compound  space group  system  method  remark  result  lab value
kesterite-type Ag2ZnGeS4  -  temperature: 300, mass of: Ag, mass: 63.5  Boltzmann equation in r2SCAN, with Ag's mass set to 63.5  -  κ_l,avg (300 K, BTE, r2SCAN, mass of one element modified) 0.98 W/m-K; lattice thermal conductivity along the most conductive direction at 300 K (BTE, r2SCAN, atomic mass of one element changed) 1.02 W/m-K; r2SCAN BTE phonon thermal conductivity κ_ph in the direction of poorest heat conduction at 300 K, with one element assigned a different mass 0.90 W/m-K; κ_lat anisotropy ratio (max/min) at 300 K from the r2SCAN phonon BTE with mass substitution on a single element 1.14; κ_lat (avg., isotopically pure, 300 K, r2SCAN-BTE, mass of one element modified) 0.99 W/m-K; average phonon linewidth-to-frequency ratio at 300 K from the r2SCAN Boltzmann transport equation with the mass of one element modified 5.11 %  -
Y3InO6  R-3  -  r²SCAN  -  volumetric mass density 5.48 g cm⁻³; energy above the convex hull of competing phases 9 meV per atom; cohesive energy per atom 6.54 eV atom⁻¹  -
YbPSe3  R-3  -  HSE06  -  calculated E_g 1.39 eV  -
Zr3In  Pm-3m  -  PBEsol with the coupling to phonons  -  linear specific heat coefficient 8.26 mJ/(mol K²)  -
Zr3Ru  P4/mmm  -  r²SCAN  -  volumetric mass density 7.73 g cm⁻³; energy above the convex hull of competing phases 43 meV per atom; cohesive energy per atom 6.16 eV atom⁻¹; N(E_F) 0.87 per eV per atom  -
defect chalcopyrite CdAl2S4  I-4  (101) slab  r2SCAN+rVV10  may be polar  γ_surf 0.75 J/m²  -
stannite Cu2BeSnS4  -  -  an optimally tuned hybrid (PBE-based, with a spin-orbit correction)  -  calculated band gap indirectness (E_dir − E_g) from the optimally tuned hybrid 0.00 eV  -
Ga4GeSb2Se  I-4  -  r²SCAN  without LO-TO splitting  maximum zone-center phonon frequency (no LO-TO splitting) 271 cm^-1  -
Co4Pd3  I4/mmm  (107) slab  r²SCAN  -  workfunction 4.82 eV  -
NOF  P212121  -  HSE06  -  calculated minimum direct band gap 5.14 eV  -
In5As3S3  Pmm2  (100) slab  r²SCAN  -  γ_surf 0.49 J/m²  -
Ga8SbP7  F-43m  (111) slab  r²SCAN  may be polar  γ_surf 1.18 J/m²  -
Mg3SbN  Pm-3m  -  an optimally tuned hybrid with spin-orbit coupling  -  calculated E_g 1.39 eV  Mg3SbN (Pm-3m): smallest direct gap 1.3 eV (film, 295 K, optical absorption onset)
BaSnSi3O9  P-6c2  -  r²SCAN  -  shear modulus G 55 GPa; tensile modulus 143 GPa  -
FeGe2  I4/mcm  (112) slab  r²SCAN  -  γ_surf 1.17 J/m²  -
Cu2CoTeO6  I212121  -  Boltzmann equation in r2SCAN+U+rVV10  without scattering by spins  lowest directional κ_L at 300 K (vdW-corrected r²SCAN+U) 2.03 W/m-K; lattice thermal conductivity anisotropy κ_max/κ_min at 300 K (r2SCAN+U, BTE) 1.06; directionally averaged κ_L at 300 K (BTE, r2SCAN+U) 2.09 W/m-K  -